Computed values

According to PBE+D2, VSi [Pnma] (remark: doubtful: it includes the strain energy of another functional's geometry) has an energy relative to the Cmmm phase of -138.9 meV atom⁻¹.

At the PET-OMAD-S (machine-learned potential) level, GaInPAs [Cm] (under uniaxial strain of +1.5% in the [010] direction) shows an average volume per atom of 24 A^3/atom.

According to DFT (PBE), zincblende indium nitride (at 3 gigapascals) has an average volume per atom of 16 A^3/atom. In experiments on InN (P63mc) at ambient pressure, the volume is 15.39 Å³/atom (diffraction).

According to MACE-MPA-0 (machine-learned potential), Ru5Ir [R32] has a B0 of 377 GPa.

According to DFT (PBEsol), Zr2PbBaO6 [Cm] has an average volume per atom of 15 A^3/atom.

According to DFT (PBEsol), dysprosium tantalate [P2/c] (remark: doubtful: the gap is so narrow that the bands may be crossed or inverted) has a theoretical band gap Eg of 0.1 eV.

At the DFT (PBE) level, Zn3Cd3TeS2Se3 [P31m] shows an electron band mass of 0.09 mₑ.

At the LAK level, Cr3Si-type PtNb3 (at 2 gigapascals) shows an average volume per atom of 18 A^3/atom. Experimentally, PtNb3 (Pm-3n) at ambient pressure has a volume of 17.13 Å³/atom (diffraction).

According to PBE+U, MnTaF7 [P21/m] has a cell parameter a of 5.406 Å, a b of 8.046 Å, a c-axis lattice parameter of 5.722 Å and a conventional unit cell angle β of 93.90 deg.

According to DFT (PBE), ordered Zr0.25Ti0.75O2 [P-4m2] (at 16 gigapascals) has an electron band mass of 0.60 mₑ.

According to PBE+U, MnBPO5 [P3121] has an E_form of -2.6 eV atom⁻¹.

At the DFT (PBE) level, yttrium scandate [P63/mmc] (under biaxial strain of -1.2% in the (10-10) plane) shows an average volume per atom of 14 A^3/atom.